First-principles data

* trigonal Be₃MgS₃Se in P3m1, no. 156: SevenNet-0+D3(BJ) (machine-learned potential) C44 23.73 GPa, Hill-averaged Poisson ratio 0.311, longitudinal acoustic velocity (polycrystalline average) 6.410 km/s, isotropic aggregate VS 3.357 km/s, ΘD (elastic) 439.5 K
* monoclinic SrCu₃SO₃ in Pm, no. 6: DFT-PBEsol E_form -0.92 eV/atom
* cubic Mg₃HgSe₄ in P-43m, no. 215: vdW-DF-C09 electron effective mass m* 0.15 m_0
* trigonal Ca₂SnTe₃ in P-3m1, no. 164: M11 theoretical Eg 5.98 eV
* Sr2LaTaO6 in R-3: DD-RSH-CAM+SOC theoretical minimum direct band gap 6.734 eV
* Sb3GaSe2S2Te2 in Cm: PET-OMAD-S+D3(BJ) (machine-learned potential) (remark: doubtful: the cells may differ in a second way, such as a distortion that only some of them made, so their differences needn't come from the stated change) mixing enthalpy with respect to Cm Sb₃GaSe₄Te₂ and Cm Sb₃GaS₄Te₂ 10.48 meV/atom
* orthorhombic Mg₃ZrSc₂Pd₆ in Immm, no. 71: DFT-HSE06 theoretical Eg 0.00 eV
* YTi2Rh3 in P4/mmm: r²SCAN+SOC near-Fermi-level density of states (DOS, window half-width ≈ 0.2 eV) 0.648 states/eV per atom
* CdHg2Zn3S6 in Pmm2: DFT-PBEsol (remark: doubtful) average high-frequency dielectric constant 7.601, direction-averaged lattice contribution to the thermal conductivity at room temperature 2.368 W/m·K, average κL at room temperature (isotopically pure) 2.429 W/m·K, orientationally averaged refractive index in the long-wavelength limit 2.757
* tetragonal Lu₂S in P4/nmm, no. 129: DFT (LDA) atomic volume 21.8 Å^3/atom
* monoclinic CaV₂O₆ in C2/m, no. 12, -3% (001) biaxial strain: DFT-PBEsol (remark: without LO-TO splitting) top zone-centre optical mode 997 cm⁻¹ [experimental value: unstrained CaV2O6 (C2/m): highest zone-centre phonon = 958 cm⁻¹ (powder, Raman spectroscopy)]
* rhombohedral In₅N₂P₂As in R3m, no. 160: DFT-r2SCAN lowest optical phonon frequency at Γ (imaginary shown as negative) 33.94 cm⁻¹
* MgCdHg2Se4 in I-42m, +1.6% uniaxial strain along [100], other dimensions held: PET-OMAD-S+D3(BJ) (machine-learned potential) lowest optical phonon frequency at Γ (imaginary shown as negative) 17.27 cm⁻¹
* orthorhombic Ba₂Au₂In in Immm, no. 71: DFT-r2SCAN mass density 8.413 g/cm3, mean nearest-neighbour distance 3.169 Å, lattice parameter a 4.719 Å, unit-cell parameter b 6.710 Å, average nearest-neighbor distance at the 10-coordinate Au site 3.330 Å
* tetragonal K₂NbF₄ in I4/mmm, no. 139: DFT-PBEsol near-Fermi-level density of states (DOS, window half-width ≈ 0.2 eV) 0.741 states/eV per atom
* tetragonal Pd₂CuSn in I4/mmm, no. 139, -1.5% (010) biaxial strain: DFT-r2SCAN lowest optical phonon frequency at Γ (imaginary shown as negative) 94.89 cm⁻¹
* cubic MgIrAgAl in F-43m, no. 216, in the unit cell of MgIrRhAl: DFT-r2SCAN mean nearest-neighbour distance 2.620 Å, average nearest-neighbor distance at the 8-coordinate Ag site 2.620 Å
* cubic TiIrCoAl in F-43m, no. 216: WC net magnetic moment μ 0.25 μB/atom
* PdAu2Sn4 in R-3m, +2% uniaxial strain along [0001]: DFT (LDA) near-Fermi-level density of states (DOS, window half-width ≈ 0.2 eV) 0.421 states/eV per atom
* cubic K₂AgRhF₆ in Fm-3m, no. 225: rev-vdW-DF2 theoretical minimum direct band gap 1.379 eV
* L10 TaIr: PET-OMat-S (machine-learned potential) modulus of rigidity (Hill average) 99.83 GPa, Hill-averaged Young's modulus 265.6 GPa, C11 408.1 GPa, C12 171.7 GPa, C13 187.6 GPa, C33 441.2 GPa
* trigonal HfMo₂O₈ in P-3m1, no. 164, -1.2% (0001) biaxial strain: r²SCAN+D3(BJ) atomic volume 15.9 Å^3/atom
* tetragonal InAl₂P₂As in I-4m2, no. 119: GW (G0W0@PBE) theoretical minimum direct band gap 2.468 eV
* CuTl3P2Te2 in P-4m2: DFT-r2SCAN E_form -0.01 eV/atom